{"compound": "Nb5CuAl4", "space_group": "P4/mmm", "method": "SCAN", "calculated band gap [eV]": 0.00}
{"compound": "MoWTa2N4", "space_group": "P3m1", "method": "r²SCAN-L", "calculated band gap [eV]": 0.00}
{"compound": "BaAuGa", "space_group": "Pnma", "system": "on the lattice of CaAuGa", "method": "r2SCAN meta-GGA", "calculated band gap [eV]": 0.00}
{"compound": "Hg4ZnMgS6", "space_group": "Cm", "system": "on the lattice of MgZnHg4Se6", "method": "HSE06 hybrid DFT", "calculated band gap [eV]": 1.02}
{"compound": "C26H26Br2N2Se3", "space_group": "P-1", "method": "r²SCAN+D3(BJ)", "calculated band gap [eV]": 0.95}
{"compound": "C10H10AgN2S8", "space_group": "P-1", "method": "HISS+SOC", "remark": "doubtful: the result may owe much to the strain of another method's geometry", "calculated band gap [eV]": 0.00}
{"compound": "GaRuMn2", "space_group": "P4/mmm", "method": "r2SCAN meta-GGA", "calculated band gap [eV]": 0.00}
{"compound": "Sr2Pt3Ag4", "space_group": "Fmmm", "method": "HSE12", "calculated band gap [eV]": 0.00}
{"compound": "Sc2Ca3O6", "space_group": "I4/mmm", "method": "DD-r²SCANH", "calculated band gap [eV]": 5.55}
{"compound": "Mn5Si2Al", "space_group": "I4/mmm", "method": "vdW-DF-cx", "calculated band gap [eV]": 0.00}
{"compound": "Ga2In3BN6", "space_group": "P3m1", "method": "HSE06 hybrid DFT", "calculated band gap [eV]": 0.86}
{"compound": "GeSi7C2", "space_group": "R3m", "system": "-0.5% biaxial strain in the (11-20) plane", "method": "r2SCAN meta-GGA", "calculated band gap [eV]": 0.00}
{"compound": "HfS3", "space_group": "Cmcm", "method": "HSE06+D3(BJ)", "calculated band gap [eV]": 1.77, "expt.": "HfS3 (monoclinic P2_1/m, P21/m): band gap = 2.45 eV (single crystal, UV-VIS absorption)"}
{"compound": "Bi2SbGaSe6", "space_group": "R3m", "method": "HISS+SOC", "calculated band gap [eV]": 0.31}
{"compound": "LaPb3Se4", "space_group": "Cmmm", "method": "HSE06 hybrid DFT", "calculated band gap [eV]": 0.00}
{"compound": "CH3BCl5NSi", "space_group": "P21/m", "method": "DFT-LDA", "calculated band gap [eV]": 4.54}